DFT results

Task: estimate the PBE result for rhombohedral ZnGaScO4 (R3m).
Answer: electron effective mass 0.33 m_e

Task: estimate the r²SCAN result for rhombohedral CoRh (R-3m).
Answer: density of states within about 0.2 eV of the Fermi energy 1.029 states/eV per atom, mean Fermi velocity ⟨vF⟩ 4.235 10⁵ m/s, degree of spin polarisation around EF -62.13 % and highest spin moment of any atom 2.115 μB

Q: What does PBE+D3(BJ) give for orthorhombic zinc silicon nitride (Pna21) (uniaxial strain ∥ [010]: +1.5%)?
A: The mh* (harmonic average over directions) is 1.157 m_e, the energy difference ΔE with respect to the unstrained lattice is 1.932 meV atom⁻¹ and the tension-positive uniaxial stress is 4.068 GPa.

Task: estimate the LDA result for hcp ruthenium (at 8 GPa).
Answer: density of states within about 0.2 eV of the Fermi energy 0.739 states/eV per atom and mean Fermi velocity ⟨vF⟩ 7.237 10⁵ m/s

Task: estimate the PBEsol result for rhombohedral AlGaO3 (R3c) (uniaxial strain ∥ [1-100]: -0.5%).
Answer: energy difference ΔE with respect to the unstrained lattice 0.241 meV atom⁻¹ and tension-positive uniaxial stress -1.715 GPa

In the lab, MgTiO3 (R-3) shows a volume of 10.25 Å³/atom (diffraction).
Q: What does SevenNet-0+D3(BJ) (machine-learned potential) give for LiNbO3-type MgTiO3 (R3c)?
A: The V/N is 10.3 Å³/atom.

Q: What does RPBE give for tetragonal Cd4SSeTe2 (P4/mmm)?
A: The density of states within about 0.2 eV of the Fermi energy is 0.249 states/eV per atom.

Task: estimate the EAM (force field) result for tetragonal CuAg2Mo2 (I4mm) (remark: doubtful: it relaxed to a cell whose proportions differ from the given one's by over 8%).
Answer: minimum optical phonon frequency ω_min at the Γ point (imaginary modes negative) 72.08 1/cm

Experiment gives TaFe2 (P63/mmc) a band gap of 0 eV (metallic, no gap).
Task: estimate the RPBE result for TaFe2 (P63/mmc).
Answer: calculated band gap Eg 0.00 eV

Task: estimate the LAK result for monoclinic Ni2Ti2ZrSi3 (Pm).
Answer: density of states within about 0.2 eV of the Fermi energy 0.932 states/eV per atom

In experiments on Sc (P63/mmc), the shear modulus is 29.1 GPa (CRC handbook value), the Poisson's ratio is 0.268 (single crystal, Hill average of measured single-crystal constants), the longitudinal speed of sound is 5.57 km/s and the transverse speed of sound is 3.07 km/s. In experiments on Sc (α, hcp, P63/mmc), the Young's modulus is 75.2 GPa (300 K).
Task: estimate the MACE-MPA-0 (machine-learned potential) result for hexagonal Sc (scandium) (P6/mmm).
Answer: isotropic shear modulus μ (Hill approximation) 25.84 GPa, E_VRH 66.01 GPa, ΔE vs. HCP 55.22 meV atom⁻¹, isotropic Poisson ratio (VRH) 0.277, polycrystalline longitudinal elastic wave velocity vl 5.211 km/s and speed of sound (shear waves, polycrystal) 2.892 km/s

Q: What does AM05 give for orthorhombic NiPdGeSi (Pmm2) (remark: doubtful: it includes the strain energy of another functional's geometry)?
A: The formation enthalpy is -0.43 eV atom⁻¹.